Computed values

Within DFT-HSE06, Sc3GeC (Pm-3m) is found to have a computed E_gap of 0.00 eV.

Within r²SCAN+rVV10, cobalt cyanamide (R-3m) is found to have a cell volume per atom of 8.8 Å^3/atom. Experimentally, CoCN2 (P63/mmc) has a volume of 10.49 Å³/atom (293 K, diffraction).